r2SCAN-L gives IrW (space group I4_1/amd, no. 141) an atomic volume of 15.2 Å^3/atom. Experimentally, IrW (Pmma) has a volume of 14.78 Å³/atom (diffraction).